Simulation summary

- AuCu3-type Pt₃Lu: r²SCAN+D4 net magnetic moment μ 0.0 μB per atom
- dicalcium germanide in Pnma, using the r²SCAN-relaxed structure: PBE0 calculated energy gap 1.3 eV
- monoclinic sodium nickel dioxide: r²SCANh spin magnetic moment μS on the nickel atom 0.90 Bohr magnetons [experimental value: ordered moment 1 μB (monoclinic Jahn-Teller distorted layered structure, powder, for Ni, neutron diffraction)]
- RuB2-type osmium diboride: r²SCAN a-axis length 2.876 Å, unit-cell parameter b 4.683 Å, c 4.075 Å [experimental value: a = 4.684, b = 2.871, c = 4.075 Å (on the paper's own axes)]
- caesium silver indium chloride double perovskite: r²SCAN volume per atom 29 Å³/atom [experimental value: volume 28.68 Å³/atom (213 K, diffraction)]
- demicheleite-(Cl) (bismuth thiochloride): GGA-PBE (remark: it relaxed far from the starting structure) formation energy -0.7 eV atom⁻¹ [experimental value: formation enthalpy -207.5 kJ/mol (powder, 298 K, decomposition pressure measurements)]
- palladium thiophosphate in P3̄m1: HSE volume per atom 26 Å³/atom [experimental value: volume 22.54 Å³/atom (diffraction)]
- theta-Fe4Al13 in C2/m: r²SCAN+D3 longitudinal sound velocity 7.52 km s⁻¹, transverse sound velocity vt 4.54 km s⁻¹, θD 619 K
- titanium(III) oxide chloride in Pmmn: GGA-PBEsol volume per atom 17 Å³/atom [experimental value: volume 17.14 Å³/atom (diffraction)]
- tetragonal scheelite bismuth orthovanadate: HSE06, corrected for spin-orbit coupling calculated energy gap 3.2 eV
- cassiterite (tin(IV) oxide): HSEsol volume per atom 12 Å³/atom [experimental value: volume 11.91 Å³/atom (diffraction)]
- gamma-Si3N4 in Fd-3m: vdW-DF3-opt2 volume per atom 8 Å³/atom [experimental value: Si3N4 (P63/m): volume 10.42 Å³/atom (diffraction)]